## SrTeO4 (strontium tellurate) (space group Pbcn)
r2SCAN+rVV10 results
V/N: 15 A^3/atom
measured: volume 15.40 Å³/atom (295 K, diffraction)

## Cu2ReCl6 (space group P321)
r2SCAN+rVV10 results
bulk modulus B: 27 GPa

## Hf2Sn (space group C2/m)
r²SCAN results
V/N: 22 A^3/atom

## Ti11IrO24 (space group Pmmm)
r2SCAN+U results
bulk modulus B: 236 GPa

## Rb2VSe3 (space group C2/m)
r²SCAN results
magnetization M: 0.0 μB per atom

## SrTh2(CN2)2N2 (space group R-3m)
r²SCAN results
magnetization M: 0.0 μB per atom

## Ge2WO6 (space group Cmmm)
r2SCAN+rVV10 results
mass density: 7.87 g/cc
cohesion energy: 5.66 eV per atom

## KBa2O(PO4) (space group I4/mcm)
r²SCAN results
calculated band gap E_g: 3.5 eV

## V6Ni16Si7 (space group Fm-3m), elements: metals
r²SCAN results
ΔE for the lowest-energy site swap of two unlike atoms: 1.54 eV

## Na11Sb3S16 (space group P1), (011) surface
r²SCAN results
γ_surf: 0.2 J m⁻²

## GeSi8C9 (space group P3m1)
HSE06+D3 results
heat of formation: -0.3 eV per atom

## Sc9Co3Sn4 (space group Pm-3m)
r²SCAN results
bulk modulus B: 84 GPa

## SrCoAl4 (space group Cmcm)
r²SCAN results
V/N: 19 A^3/atom

## BeGa2SnP4 (space group I-4)
r2SCAN+rVV10 results
shear modulus: 56 GPa
modulus of elasticity: 138 GPa

## Fe6Ni7Al14 (space group R-3)
r²SCAN results
heat of formation: -0.5 eV per atom

## CuSi2P3 (space group Imm2)
HSE06 results
calculated band gap E_g: 0.3 eV